Calculated properties

formula & space group & system & measured & method & remark & ω$_{max}$(Γ) [cm-1] \\
\hline
NiRuAl & P3m1 & - & - & MACE-MPA-0 (machine-learned potential) & without LO-TO splitting & 335 \\
matlockite-type BaFI & P4/nmm & - & - & PET-OMAD-S (machine-learned potential) & without LO-TO splitting & 234 \\
ordered Ta$_{0.5}$Nb$_{0.5}$ & P4/nmm & - & - & r2SCAN meta-GGA & without LO-TO splitting & 212 \\
wurtzite GaP & P6$_3$mc & - & GaP (zinc blende, F-43m): highest zone-centre phonon 367.3 cm⁻¹ (300 K, Raman scattering) & DFT (PBEsol) & without LO-TO splitting & 366 \\
α-MoB2 & P6/mmm & at 8 GPa & - & DFT (PBEsol) & without LO-TO splitting & 892 \\
In$_2$AlNAs$_2$ & I$\bar{4}$m2 & - & - & PET-MAD-S 1.6 (machine-learned potential) & without LO-TO splitting & 439 \\
fluorite-type AuGa$_2$ & - & - & - & PET-OMAD-S (machine-learned potential) & without LO-TO splitting & 146 \\
HfNbC$_2$ & P4/mmm & - & - & r2SCAN meta-GGA & without LO-TO splitting & 618 \\
hexagonal close-packed Tl & - & - & - & DFT (PBEsol) & without LO-TO splitting & 90 \\
hcp Hf & P6$_3$/mmc & P = 4.5 GPa & - & PET-OMAD-S (machine-learned potential) & without LO-TO splitting & 130 \\
LiNiBC & P4/nmm & - & - & r2SCAN meta-GGA & without LO-TO splitting & 1259 \\
Lu & P63/mmc & - & - & PET-MAD-S 1.6 (machine-learned potential) & without LO-TO splitting & 107 \\
rhombohedral NaN$_3$ & - & - & - & DFT-LDA & without LO-TO splitting & 2199 \\
GaAl$_2$P$_3$ & I$\bar{4}$m2 & - & - & DFT (PBEsol) & without LO-TO splitting & 448 \\
WGeC2 & P3m1 & - & - & PET-OMAD-S (machine-learned potential) & without LO-TO splitting & 675 \\
B1 RbH & - & - & - & DFT (PBEsol) & without LO-TO splitting & 434 \\
ZnO & F$\bar{4}$3m & +2.4% equibiaxial strain in (001) & unstrained ZnO (P63mc): highest zone-centre phonon 551.7 cm⁻¹ (single crystal, 10 K, inelastic neutron scattering) & PET-OMat-S+D3(BJ) (machine-learned potential) & without LO-TO splitting & 378 \\
ε-TiH2 & I4/mmm & at 12 GPa & - & PET-OMAD-S (machine-learned potential) & without LO-TO splitting & 1444 \\
InAuPtSn & P3m1 & - & - & r2SCAN meta-GGA & without LO-TO splitting & 180 \\
L21 HfPd$_2$Al & - & - & - & DFT (PBEsol) & without LO-TO splitting & 241 \\
MoPt2-type VPt2 & Immm & - & - & PET-OMAD-S (machine-learned potential) & without LO-TO splitting & 238 \\
rock salt ZrB & Fm$\bar{3}$m & - & - & PET-OMAD-S (machine-learned potential) & without LO-TO splitting & 451 \\
α-KHF$_2$ & I4/mcm & P = 4 GPa & KHF2 (I4/mcm) at ambient pressure: highest zone-centre phonon 1450 cm⁻¹ (infrared absorption between 90 and 293 K) & DFT (PBEsol) & doubtful; without LO-TO splitting & 1873 \\
TaMoN & R3m & - & - & DFT (PBEsol) & without LO-TO splitting & 630 \\
antifluorite Na$_2$S & Fm$\bar{3}$m & - & - & DFT (PBEsol) & without LO-TO splitting & 205 \\
Ca$_3$GeAs & Pm$\bar{3}$m & - & - & PET-OMat-S (machine-learned potential) & without LO-TO splitting & 302 \\
Ca$_2$ZnP$_2$ & I4/mmm & - & - & PBEsol+D3(BJ) & without LO-TO splitting & 435 \\
hexagonal Li$_3$P & - & +1% equibiaxial strain in (0001) & - & PBEsol+D3 & without LO-TO splitting & 508 \\
CaF2-type PtAl$_2$ & - & - & - & DFT-LDA & without LO-TO splitting & 302 \\
GaAl2As2Sb & I-4m2 & - & - & DFT (PBEsol) & without LO-TO splitting & 365 \\
alpha-Sn & Fd$\bar{3}$m & - & Sn (alpha (diamond cubic), Fd-3m): highest zone-centre phonon 196.7 cm⁻¹ (film, 300 K, Raman mapping) & PET-OMAD-S (machine-learned potential) & without LO-TO splitting & 183 \\
SnGeSi$_4$ & I$\bar{4}$m2 & +4.5% equibiaxial strain in (001) & - & DFT (PBEsol) & without LO-TO splitting & 415 \\